Computed values

When Zn2AlPSe2 (Cmc21) is calculated with r²SCAN+rVV10, the ΔE_f is -0.78 eV/atom. When W₅B₄C₃ (P6̄m2) (wavelength: 633, thickness: 10) is calculated with r²SCAN, the CIELAB b* is -2, the CIE 1976 a,b chroma is 3, the planar-surface α_s is 54 %, the daylight transmittance at a film thickness of 10 nm is 25 %, the hyperbolic bandwidth is 0.00 eV and the polarised reflectance contrast ΔR at 633 nm is 8 points. We ran a learned potential on KW2SbO8 (P-1) (pair: K Sb) and found that its lowest energy to swap two atoms with a machine-learned force field (MLFF-optimized cells, not reoptimized by DFT) is -0.08 eV. When Pt₂ScLuSb₂ (P4̄m2) is calculated with r²SCAN with the gap of HSE06, with independent particles, the Im(ñ) of the film at 365 nm is 2.77 and the film n at 365 nm is 3.26. When Sn₃Ga₈Te₁₇ (P4) is calculated with r²SCAN+rVV10, the elastic shear modulus is 19 GPa and the Young's modulus E is 45 GPa. When ZnBeP₄ (P2₁2₁2₁) is calculated with r²SCANh (remark: without LO-TO splitting), the top zone-centre optical mode is 598 1/cm. When CoBe5 (F-43m) is calculated with OFR2, the ΔE_f is -0.17 eV/atom. Experimentally, CaAlO(BO3) (Ccc2) has a volume of 12.89 Å³/atom (diffraction). We ran r²SCAN on CaAlO(BO3) (Ccc2) and found that its volume is 12.9 Å3/atom.